Benchmark for corundum-type Co4Nb2O9

Static dielectric constant
- calculated, r²SCAN+D4, with PBEsol+U's ε∞: 20.7
- calculated, r²SCAN+rVV10, with PBEsol+U's ε∞: 21.6
- calculated, r²SCAN+U, with HSE06's ε∞: 18.1
- calculated, PBE+U: 22.2
- calculated, r²SCAN+U and HSE06: 18.1
- measured: 16.4 (ceramic, at microwave frequency)
- measured: 11 (ceramic, microwave frequency)

Bulk modulus
- calculated, r²SCAN+U: 174 GPa
- measured: 158.2 GPa (equation-of-state fit to high-pressure cell volumes)

Lattice constant c
- calculated, PBE+U: 14.26 Å
- calculated, r²SCAN+U: 14.1 Å
- calculated, r²SCANh: 14.05 Å
- calculated, B3LYP: 14.26 Å
- calculated, GGA-PBEsol: 14.14 Å
- calculated, HSEsol: 13.96 Å
- calculated, DFT-LDA: 14.37 Å
- calculated, PBE0: 14.09 Å
- calculated, HSE06 hybrid DFT: 14.09 Å
- calculated, revPBE: 14.4 Å
- calculated, r²SCAN0: 14.01 Å
- calculated, r2SCAN meta-GGA: 14.1 Å
- calculated, r²SCAN+rVV10: 14.05 Å
- calculated, r²SCAN+D4: 14.07 Å
- measured: 14.168 Å (diffraction)
- measured: 14.163 Å (trigonal corundum-derived, 50 K, single crystal neutron diffraction)
- measured: 14.146 Å (297 K, diffraction)

Curie-Weiss temperature
- calculated, r²SCAN+U: -8.9 K
- measured: -10 K